{"formula": "Fe2In3", "sg": "P-3m1, trigonal", "case": "+2% biaxial strain in the (0001) plane, other dimensions held", "xc": "HSE06 hybrid DFT", "magnetization M [μB/atom]": 1.08}
{"formula": "Ti2Br5F", "sg": "Amm2, orthorhombic", "xc": "PBEsol+DMFT", "calculated band gap [eV]": 0.00}
{"formula": "SnPtS4", "sg": "P3m1", "case": "-2% biaxial strain in the (0001) plane", "xc": "r2SCAN+rVV10", "conduction-band effective mass [m0]": 0.52}
{"formula": "Y2Se3", "sg": "P-3m1", "case": "+1.5% shear strain between [1-100] and [0001]", "xc": "QSGW", "calculated minimum direct band gap [eV]": 2.603, "median photon energy of the optical transitions [eV]": 5.569}
{"formula": "Fe3GaZn2", "sg": "P4/mmm", "xc": "MACE-MPA-0 (machine-learned potential)", "remark": "without LO-TO splitting", "highest optical phonon frequency at Γ [cm⁻¹]": 232}
{"formula": "B3N2As", "sg": "R32, rhombohedral", "case": "-1.5% biaxial strain in the (0001) plane", "xc": "GFN1-xTB (tight binding)", "remark": "doubtful: it relaxed to a cell whose proportions differ from the given one's by over 8%", "average volume per atom [A^3/atom]": 11.8}
{"formula": "BaCu2SnS4 (copper barium tin sulfide)", "sg": "I222, orthorhombic", "xc": "HSE06 hybrid DFT", "calculated band gap [eV]": 2.02, "experiment": "BaCu2SnS4 (trigonal, P31): band gap 1.88 eV"}
{"formula": "Ba2TiSnO6", "sg": "P4/mmm", "xc": "DFT (PBEsol)", "G_VRH [GPa]": 104.3, "VRH Young's modulus [GPa]": 258.4, "elastic stiffness c11 [GPa]": 296.8, "elastic stiffness c12 [GPa]": 96.49, "elastic stiffness c13 [GPa]": 98.12}
{"formula": "antiperovskite Sc3InN", "case": "at 3 GPa", "xc": "HSE06 hybrid DFT", "calculated band gap [eV]": 0.00}
{"formula": "ordered Hf0.75Ti0.25P", "sg": "P-6m2, hexagonal", "case": "P-6m2 order with 0% unlike pairs", "xc": "PET-OMAD-S (machine-learned potential)", "heat of formation [eV/atom]": -1.34}
{"formula": "PtGeNiSi3", "sg": "Pm", "xc": "DFT (PBEsol)", "average volume per atom [A^3/atom]": 14.9}
{"formula": "Bi2TeO6", "sg": "Aea2, orthorhombic", "case": "+1.5% biaxial strain in the (001) plane", "xc": "DFT (PBEsol)", "average volume per atom [A^3/atom]": 13.8}
{"formula": "Cu2ZnGeS4 (CZGS)", "sg": "Ama2, orthorhombic", "xc": "r2SCAN meta-GGA", "heat of formation [eV/atom]": -0.57}
{"formula": "Mg3TeSe2", "sg": "Immm, orthorhombic", "case": "-2% biaxial strain in the (010) plane", "xc": "PET-OMat-S (machine-learned potential)", "total energy per atom referenced to zero strain [meV per atom]": 7.452, "avg. in-plane stress (+ = tension) [GPa]": -2.713}
{"formula": "HfSn2S4Se2", "sg": "C2/m, monoclinic", "xc": "r2SCAN+D3(BJ)", "conduction-band effective mass [m0]": 0.80}
{"formula": "NaScW2O8", "sg": "P-3m1", "xc": "DFT (PBEsol)", "conduction-band effective mass [m0]": 1.11}
{"formula": "Nb6NiPt", "sg": "Pm-3, cubic", "xc": "MS-PBEl", "remark": "doubtful: it includes the strain energy of another functional's geometry", "heat of formation [eV/atom]": -0.27}
{"formula": "Fe2CoNi", "sg": "P4/mmm, tetragonal", "xc": "MACE-MPA-0 (machine-learned potential)", "average volume per atom [A^3/atom]": 11.7}
{"formula": "InScZnO4", "sg": "R3m, rhombohedral", "xc": "HSE06 hybrid DFT", "calculated band gap [eV]": 3.42}
{"formula": "RbCr5S8", "sg": "C2/m, monoclinic", "case": "+1.5% biaxial strain in the (001) plane", "xc": "DFT (PBEsol)", "magnetization M [μB/atom]": 1.07}
{"formula": "antiperovskite Y3TlC", "xc": "PET-OMat-S (machine-learned potential)", "longitudinal sound velocity vl (polycrystalline) [km s⁻¹]": 4.886, "vt (polycrystal) [km s⁻¹]": 3.079, "Debye temperature ΘD from the average sound velocity [K]": 350.6}
{"formula": "orthorhombic antiperovskite Sr3SiO", "case": "+2.25% shear strain between [010] and [001]", "xc": "DFT (PBEsol)", "calculated band gap [eV]": 0.27, "experiment": "Sr3SiO (Pnma): optical gap 0.84 eV (from a Tauc plot for a direct gap, at room temperature, by diffuse reflectance, on a pressed powder)"}
{"formula": "NaAgSe", "sg": "Cmme, orthorhombic", "case": "on the lattice of NaAgS", "xc": "DFT (PBEsol)", "nearest-neighbor distance averaged over all atoms [Å]": 2.515, "average distance from the Se site to its 2 nearest neighbors [Å]": 2.409}
{"formula": "PbCd4Se5", "sg": "I4/mmm", "xc": "PET-MAD-S 1.6 (machine-learned potential)", "G_VRH [GPa]": 29.42, "VRH Young's modulus [GPa]": 75.52, "elastic stiffness c11 [GPa]": 91.56, "elastic stiffness c12 [GPa]": 44.49, "elastic stiffness c13 [GPa]": 34.77, "elastic stiffness c33 [GPa]": 113.0}
{"formula": "Fe2Rh5Cu", "sg": "I4/mmm", "xc": "DFT (PBEsol)", "D(E) averaged from about 0.4 eV below to about 0.4 eV above EF [states/eV per atom]": 1.221, "maximum local spin moment [μ_B]": 2.758}
{"formula": "CuAuAl2Se4", "sg": "I-4, tetragonal", "case": "at 2 GPa", "xc": "r2SCAN meta-GGA", "average volume per atom [A^3/atom]": 22.2}
{"formula": "ordered In0.375Ga0.5Al0.125P", "sg": "Pm, monoclinic", "xc": "r2SCAN meta-GGA", "average distance from the P site to its 4 nearest neighbors [Å]": 2.438}
{"formula": "ordered MgSe0.8Te0.2", "sg": "I4/m, tetragonal", "xc": "HSE06 hybrid DFT", "ρ [g/cm³]": 4.370, "nearest-neighbor distance averaged over all atoms [Å]": 2.684, "cell parameter a [Å]": 8.779, "lattice constant c [Å]": 5.571, "average distance from the Mg site to its 6 nearest neighbors [Å]": 2.781}
{"formula": "W2Co3Cu", "sg": "R-3m, rhombohedral", "case": "on the lattice of Nb2Co3Cu", "xc": "DFT (PBEsol)", "magnetization M [μB/atom]": 0.29}
{"formula": "RuIr2Co", "sg": "Pmmm, orthorhombic", "case": "spins parallel", "xc": "DFT (PBEsol)", "D(E) averaged from about 0.4 eV below to about 0.4 eV above EF [states/eV per atom]": 1.127, "spin polarization P close to the Fermi level [%]": -11.55, "maximum local spin moment [μ_B]": 1.022}
{"formula": "LiCa2AgP2", "sg": "P-6m2, hexagonal", "xc": "SevenNet-0 (machine-learned potential)", "remark": "without LO-TO splitting", "highest optical phonon frequency at Γ [cm⁻¹]": 424}
{"formula": "MoNi3", "sg": "Pmmm, orthorhombic", "xc": "optB88-vdW", "D(E) averaged from about 0.2 eV below to about 0.2 eV above EF [states/eV per atom]": 1.108, "mean Fermi speed [10⁵ m/s]": 2.763, "total-energy difference E − E_Pmmn [meV per atom]": 86.13}